Formula	Symmetry	Case	Theory	Remark	Result	measured
SrSn2Ge2	P-3m1, trigonal	-	PET-OMat-S (machine-learned potential)	-	softest optical mode frequency at q = 0 (negative if unstable) 66.85 1/cm	-
RbCl2	I4/mmm, tetragonal	-	r²SCAN+D3(BJ)-ATM	-	V/N 34 Å^3/atom	-
Y3Sc2Ga2N7	R-3m, rhombohedral	-	GGA-PBEsol	-	compression modulus 190 GPa	-
RuPdAlGa	Pmmm	-	GGA-PBEsol	-	ΔH_f -0.7 eV atom⁻¹	-
V3Mo	Fm-3m, cubic	-	PET-OMAD-S (machine-learned potential)	-	arithmetic mean of the Voigt and Reuss shear moduli 25.07 GPa; aggregate Young's modulus Y (VRH) 71.97 GPa; frequency of the highest optical mode at Γ in the computed cell 300.6 1/cm; enthalpy of mixing ΔH_mix with respect to pure Im-3m molybdenum and Im-3m vanadium -79.42 meV atom⁻¹; VRH Poisson's ratio 0.436; polycrystalline longitudinal elastic wave velocity v_l 5.354 km s⁻¹	-
Hf3Sn	Pm-3n, cubic	-	PET-OMat-S (machine-learned potential)	-	arithmetic mean of the Voigt and Reuss shear moduli 33.04 GPa; aggregate Young's modulus Y (VRH) 89.71 GPa; elastic stiffness constant C11 176.7 GPa; elastic stiffness constant C12 69.31 GPa; elastic stiffness constant C44 23.61 GPa; VRH Poisson's ratio 0.358	-
Mg4ZnS4Te	I-4, tetragonal	-	r²SCAN	-	theoretical VBM–CBM gap 3.3 eV	-
Mn2CoAl	F-43m, cubic	(110)-plane biaxial strain: +3%, cell clamped out of plane	GGA-PBEsol	doubtful	softest optical mode frequency at q = 0 (negative if unstable) 226.1 1/cm	-
SnSi5	I-4m2, tetragonal	uniaxially strained by +3.6% along [110], zero transverse strain	GGA-PBEsol	-	energy relative to the unstrained structure 11.60 meV atom⁻¹; σ (uniaxial, tension positive) 4.616 GPa	-
Sc2SiTe	R-3m, rhombohedral	+2% biaxial strain parallel to (10-10)	r²SCAN	without LO-TO splitting	highest optical phonon frequency at Γ 312 1/cm	-
AuAgBr6	R-3, rhombohedral	-	PET-MAD-S 1.6 (machine-learned potential)	-	V/N 29 Å^3/atom	-
AgCu2	I4/mmm, tetragonal	-	optB88-vdW	-	theoretical VBM–CBM gap 0.0 eV	-
SrPb4S5	Immm, orthorhombic	-	DD-r²SCANH	-	theoretical VBM–CBM gap 1.6 eV	-
Zn2PAt	I-42d, tetragonal	-	GGA-PBEsol	-	ΔH_f -0.3 eV atom⁻¹	-
SnGe2Si7	R3m	-	PET-OMat-S (machine-learned potential)	without LO-TO splitting	highest optical phonon frequency at Γ 486 1/cm	-
In4AlPAs4	Imm2	-	r²SCAN+D4	-	softest optical mode frequency at q = 0 (negative if unstable) 46.82 1/cm	-
cubic spinel cadmium indate	-	-	GGA-PBEsol	without LO-TO splitting	highest optical phonon frequency at Γ 581 1/cm	-
SrAg2Al3	P6/mmm, hexagonal	-	SG4	-	compression modulus 77 GPa	-
CaLaCuGa	F-43m, cubic	-	r²SCAN	-	resistivity ρ at 300 K 46 μΩ·cm	-
MgAl2TiO6	R3	-1.2% uniaxial strain along [0001]	HSE	-	theoretical minimum vertical band gap 5.371 eV; energy relative to the unstrained structure 1.384 meV atom⁻¹; σ (uniaxial, tension positive) -3.991 GPa	-
YSc2AlN4	R-3m, rhombohedral	-	GGA-PBEsol	-	compression modulus 205 GPa	-
Mo3SSe3Te2	P3m1	on the lattice of Zr3SSe3Te2	rVV10	-	DOS within ~0.2 eV of E_F 0.684 states/eV per atom; spin polarisation near the Fermi level 30.35 %; largest atomic spin magnetic moment 1.746 μB	-
TiAu5	Cmmm, orthorhombic	-	PBEsol+SOC	-	net magnetization 0.1 Bohr magnetons per atom	-
Nb6CN5	Amm2, orthorhombic	-	GGA-PBEsol	-	ΔH_f -1.2 eV atom⁻¹	-
B1 scandium monoselenide	-	(001)-plane biaxial strain: +2%, cell clamped out of plane	HSE	-	softest optical mode frequency at q = 0 (negative if unstable) 216.3 1/cm	-
La2Cu2GeAl	P-6m2, hexagonal	at the lattice parameters of La2Cu2GeSn	HSEsol	-	theoretical VBM–CBM gap 0.0 eV	-
L12 Fe3Ge	-	+1.6% biaxial strain parallel to (001)	r²SCAN	-	DOS within ~0.2 eV of E_F 0.390 states/eV per atom; average electron speed at the Fermi level 5.290 10⁵ m/s; spin polarisation near the Fermi level 6.52 %; largest atomic spin magnetic moment 2.769 μB; energy relative to the unstrained structure 3.232 meV atom⁻¹; mean biaxial stress (tension positive) 2.533 GPa	unstrained Fe3Ge (Pm-3m): ordered moment 2.2 μB (for Fe, by magnetisation measurements)
MgAgZn2	I4/mmm, tetragonal	-	r²SCAN	-	DOS within ~0.2 eV of E_F 0.247 states/eV per atom; average electron speed at the Fermi level 10.78 10⁵ m/s; orientationally averaged unscreened plasma frequency 7.468 eV; unscreened plasma energy in the basal plane 8.065 eV; Drude plasma frequency for light polarized along c 6.101 eV; mean ρ_0 × λ over crystal directions 11.25 10⁻¹⁶ Ω m²	-
ZrPdSi	F-43m, cubic	-	GGA-PBEsol	without LO-TO splitting	highest optical phonon frequency at Γ 268 1/cm	-
AgNi3Al4	Cmmm, orthorhombic	-	LAK	-	theoretical VBM–CBM gap 0.0 eV	-
HfPb2GeO8	Cmm2, orthorhombic	-	GGA-PBEsol	-	compression modulus 177 GPa	-
BaMn2As2O	P4/mmm	-	GGA-PBEsol	-	compression modulus 66 GPa	-